Computed values

tetragonal CrSn2 (space group #139); DFT-PBEsol; bulk elastic modulus 115 GPa
trigonal Mg3Sb2 (space group #164); DFT-PBEsol; volume 25.7 Å3/atom; vs measured: volume 26.18 Å³/atom (diffraction)
orthorhombic Hf3Se (space group #63), on the lattice of Ti3Se; DFT-r2SCAN (remark: without LO-TO splitting); ω_max(Γ) 306 cm-1
orthorhombic O5Ta2 (space group #65), at 9 GPa; DFT-r2SCAN; computed min. direct gap 3.381 eV; vs measured: O5Ta2 (Amm2) at ambient pressure: band gap 4.0 eV (powder, diffuse reflectance)
NaTaSe2 (space group P-6m2); DFT-HSE06; computed band gap 0.81 eV
monoclinic As4CdSr4Zn (space group #8); vdW-DF2; volume 30.8 Å3/atom
Ba2AgO2F (space group R-3m); DFT-PBEsol; lowest zone-center optical phonon frequency (negative if imaginary) 43.29 cm-1; orientationally averaged electronic relative permittivity εr,∞ 3.753; directionally averaged lattice thermal conductivity κL at room temperature 1.087 W m-1 K-1; phonon thermal conductivity perpendicular to the c-axis at room temperature 0.980 W m-1 K-1; κL along the c axis at room temperature 1.300 W m-1 K-1; Tr(κL)/3 at room temperature with zero isotopic mass variance 1.088 W m-1 K-1
orthorhombic Ca3O7Sn2 (space group #65); DFT-r2SCAN; computed band gap 2.74 eV